Computed values

r²SCAN run on hafnium molybdenum telluride HfMo3Te8 [Pm] finished: electronic DOS in a window of about ±0.4 eV centered on the Fermi energy = 0.467 states/eV per atom
GGA-PBEsol run on Ta2Nb2VMoN6 [P-6], +2% uniaxial strain along [0001] finished: electronic DOS in a window of about ±0.4 eV centered on the Fermi energy = 0.357 states/eV per atom, elastic strain energy = 7.003 meV per atom, tension-positive uniaxial stress = 10.44 GPa
optB88-vdW run on La2Ag17 intermetallic [R-3m] finished: electronic DOS in a window of about ±0.4 eV centered on the Fermi energy = 0.475 states/eV per atom
GGA-PBEsol run on chromium manganese antimonide Cr2MnSb3 [P-3m1], -0.5% biaxial strain in the (0001) plane finished: electronic DOS in a window of about ±0.4 eV centered on the Fermi energy = 0.640 states/eV per atom, spin polarization near the Fermi level = 5.35 %, largest on-site spin moment = 2.746 μB, elastic strain energy = 0.539 meV per atom, average in-plane normal stress (+ tensile, − compressive) = -0.851 GPa
r²SCAN run on W3TaGeSi7 [Cm] finished: electronic DOS in a window of about ±0.4 eV centered on the Fermi energy = 0.198 states/eV per atom
vdW-DF2 run on Hf2WMo3N6 [P3m1], -0.8% uniaxial strain along [0001] finished: electronic DOS in a window of about ±0.4 eV centered on the Fermi energy = 0.413 states/eV per atom
DFT-LDA run on niobium tungsten molybdenum sulfide NbWMo2S8 [Pmm2], +1.5% shear strain between [100] and [001] finished: electronic DOS in a window of about ±0.4 eV centered on the Fermi energy = 0.293 states/eV per atom
optB88-vdW run on LaIr3 intermetallic [R-3m], +0.8% biaxial strain in the (0001) plane (remark: doubtful: the average over energy may be far from the value at the Fermi level itself, and can even change the other way) finished: electronic DOS in a window of about ±0.4 eV centered on the Fermi energy = 0.860 states/eV per atom
MS2 run on FeO [I-4m2], at 4.5 GPa finished: electronic DOS in a window of about ±0.4 eV centered on the Fermi energy = 0.477 states/eV per atom, largest on-site spin moment = 2.824 μB; vs measured: FeO (Fm-3m): ordered moment = 4.03 μB (for Fe, for the composition Fe₀.₉₉O, at 8 K, by neutron diffraction, on a powder)
GGA-PBE run on strontium cadmium iron oxide Sr3CdFe2O6 [C2/m], -0.8% biaxial strain in the (100) plane finished: electronic DOS in a window of about ±0.4 eV centered on the Fermi energy = 0.338 states/eV per atom, spin polarization near the Fermi level = -53.94 %, largest on-site spin moment = 2.956 μB, elastic strain energy = 1.470 meV per atom, average in-plane normal stress (+ tensile, − compressive) = -1.702 GPa
vdW-DF-cx run on WIrO4 [Pmmm], -1% uniaxial strain along [100] finished: electronic DOS in a window of about ±0.4 eV centered on the Fermi energy = 0.473 states/eV per atom
TPSS run on Al2B2N3P [P3m1] finished: electronic DOS in a window of about ±0.4 eV centered on the Fermi energy = 0.129 states/eV per atom
GGA-PBE run on SnZnS2 [I4/mcm], on the lattice of SnZnSe2 finished: electronic DOS in a window of about ±0.4 eV centered on the Fermi energy = 0.517 states/eV per atom
GGA-PBE run on FeNi2ZnAl2 intermetallic [Pm] finished: electronic DOS in a window of about ±0.4 eV centered on the Fermi energy = 0.610 states/eV per atom, spin polarization near the Fermi level = -11.93 %, largest on-site spin moment = 0.780 μB
GGA-PBEsol run on hafnium vanadium oxide HfVO4 [Pc], -1% biaxial strain in the (001) plane finished: electronic DOS in a window of about ±0.4 eV centered on the Fermi energy = 0.356 states/eV per atom, spin polarization near the Fermi level = 95.48 %, largest on-site spin moment = 0.981 μB, elastic strain energy = 2.636 meV per atom, average in-plane normal stress (+ tensile, − compressive) = -3.795 GPa
r²SCAN run on hafnium vanadium carbide HfV4C3 [P6_3/mmc], +2% uniaxial strain along [0001] finished: electronic DOS in a window of about ±0.4 eV centered on the Fermi energy = 0.670 states/eV per atom, elastic strain energy = 4.584 meV per atom, tension-positive uniaxial stress = 6.592 GPa